Simulation summary

At the GGA-PBEsol level, Au₆CdZrSe₆ [R3, no. 146] (at a pressure of 6 GPa) (remark: doubtful) shows a c of 19.47 angstrom. According to GGA-PBEsol, GdNi₅ [P6/mmm, no. 191] has a D_calc of 9.514 g/cm³, a mean NN distance of 2.462 angstrom, a unit-cell edge length a of 4.824 angstrom, a c of 3.903 angstrom and an average first-shell bond length around the Ni site of 2.402 angstrom. In experiments on it, the density is 9.07 g/cm³ (CaCu5 type, X-ray density from lattice constants) and a = 4.909, c = 3.965 Å (D2d). At the MACE-MPA-0 (machine-learned potential) level, Ba3ZrNb2O9 [P-3m1] shows a bulk modulus of 150 GPa. At the PET-OMat-S (machine-learned potential) level, AuNiSn₂ [R3, no. 146] shows an arithmetic mean of the Voigt and Reuss shear moduli of 23.96 GPa, a Young's modulus E in the Hill approximation of 66.14 GPa, a second-order elastic constant C11 of 112.5 GPa, a second-order elastic constant C12 of 83.24 GPa, a second-order elastic constant C13 of 70.89 GPa and a second-order elastic constant C33 of 157.7 GPa. At the HSE06@PBE level, InGa₅N₆ [Cm, no. 8] shows a theoretical lowest direct band-gap energy E_dir of 2.482 eV. According to GGA-PBEsol, HfSiO₄ [Fmmm, no. 69] ([010] axis strained uniaxially by -1.6%) has a theoretical lowest direct band-gap energy E_dir of 4.424 eV. At the GGA-PBEsol level, TiRuNiGa [P4mm, no. 99] shows an average volume per atom of 13 Å3/atom. At the SevenNet-0 (machine-learned potential) level, ZrSi3C2Ge2 [P3m1] (at 5 GPa) shows an average volume per atom of 15 Å3/atom. According to GGA-PBEsol, Fe2SeTe [P-6m2] (+1.5% uniaxial strain along [1-100]) has an average volume per atom of 16 Å3/atom. At the vdW-DF-cx level, an isolated sheet of HfMoSe₄ shows a formation energy from the elements of -0.8 eV per atom. At the GGA-PBE level, HfTiMn₃Fe [P6₃/mmc, no. 194] shows a unit-cell edge length a of 4.744 angstrom and a c of 16.25 angstrom. At the PBE0 level, CdNiCl₄ [C2/m, no. 12] ([010] axis strained uniaxially by -1.2%) shows a largest on-site spin moment of 1.704 μB. According to r²SCAN, Cu₂CdSnO₄ [P4mm, no. 99] (remark: doubtful) has a net magnetic moment μ of 0.1 μB per atom. According to DFT-LDA, Sr₂CdAlBi₄ [I-4m2, no. 119] has a formation energy from the elements of -0.5 eV per atom. At the HSE06@PBE level, LiBaGaF6 [P-31c] (+1% uniaxial strain along [0001]) shows a theoretical lowest direct band-gap energy E_dir of 8.383 eV. At the HSE06@PBE level, Si₂GeO₆ [C222, no. 21] (at a pressure of 10 GPa) shows a theoretical band gap of 6.8 eV. According to GGA-PBE, SrSc₂B₂O₇ [R32, no. 155] (remark: doubtful) has a harmonic mean of the directional hole effective masses of 4.957 mₑ. At the PET-OMAD-S+D3(BJ) (machine-learned potential) level, In₃GaS₆ [R3, no. 146] ([11-20] axis strained uniaxially by +1.5%) shows a strain energy of 1.250 meV atom⁻¹ and a σ_uniaxial (tensile > 0) of 1.310 GPa. At the r²SCAN level, MnTe [P6₃/mmc, no. 194] shows a largest on-site spin moment of 4.001 μB. As measured, MnTe (P63/mmc) has an ordered moment of 4.62 μB (for Mn, at 2 K, by neutron diffraction, on a single crystal). At the DFT-LDA level, BaCaSn₂O₆ [P4/mmm, no. 123] (under biaxial strain of -0.8% in the (001) plane) shows an average volume per atom of 13 Å3/atom. At the rSCAN level, CdMn₂O₃ [C2/m, no. 12] ((010)-layered antiferromagnetic order) (remark: doubtful: it includes the strain energy of another functional's geometry) shows an energy relative to the FM-initialized state of -14.27 meV per Mn atom. According to GGA-PBEsol, SnPbSi [P3m1, no. 156] (in the SnGeSi lattice) has a mean NN distance of 2.533 angstrom and a ⟨dNN⟩ (Pb site, 4-fold coordination) of 2.729 angstrom. According to GGA-PBEsol, W3Mo5 [C2] (+1.2% biaxial strain in the (001) plane) has a N(E) within ~0.2 eV of EF of 0.573 states/eV per atom and an average in-plane normal stress (+ tensile, − compressive) of 5.719 GPa. According to DFT-LDA, an isolated sheet of TiSSe (biaxial in-plane strain ε = +1.2%) has a vacuum work function of 5.6 eV. According to GGA-PBE, gray Se has a frequency of the lowest Γ-point optical mode (negative values denote imaginary frequencies) of 87.16 cm-1. According to GGA-PBEsol, AuGaO₂ [P6₃/mmc, no. 194] has a D_calc of 10.35 g/cm³, a mean NN distance of 2.018 angstrom, a unit-cell edge length a of 3.001 angstrom, a c of 12.29 angstrom and a ⟨dNN⟩ (Ga site, 6-fold coordination) of 1.999 angstrom. According to GGA-PBEsol, CoPt₂NiSi₄ [Pm, no. 6] (at a pressure of 1.5 GPa) has an average volume per atom of 13 Å3/atom. At the PBE+U level, Sr₃Cr₂O₆ [R-3c, no. 167] shows a formation energy from the elements of -2.8 eV per atom. At the GGA-PBE level, Pr₃Co₅Ga [Imma, no. 74] shows an average volume per atom of 19 Å3/atom. According to GGA-PBE, L12 Pt₃Mn [Pm-3m, no. 221] has an average volume per atom of 15 Å3/atom. In the lab, it shows a volume of 14.83 Å³/atom (diffraction). At the rev-vdW-DF2 level, KNaCl₂ [P-3m1, no. 164] (under biaxial strain of +0.75% in the (0001) plane) shows an average volume per atom of 27 Å3/atom. At the GGA-PBEsol level, A15 Nb₃Si (remark: doubtful) shows a N(E) within ~0.2 eV of EF of 1.289 states/eV per atom.